Calculated properties

crystal & symmetry & case & functional & remark & computed band gap [eV] & experimental value \\
\hline
trigonal Mg$_{3}$Sb$_{2}$ & - & - & GW (G0W0 from PBE) & - & 0.5 & band gap 0.82 eV (0 K) \\
Te-I & - & [0001] axis strained by +3.6%, remaining dimensions unchanged & r2SCAN+rVV10 & doubtful: the gap is so narrow that the bands may be crossed or inverted & 0.1 & unstrained Te (P3121): band gap 0.33 eV \\
MgCdTe2 & P3m1 & - & HSE06@PBE & - & 2.1 & - \\
2H-WSe$_{2}$ & - & under 3 GPa pressure & r²SCAN & - & 0.8 & WSe2 (P63/mmc) at ambient pressure: band gap 1.16 eV (single crystal, indirect, photocurrent spectroscopy) \\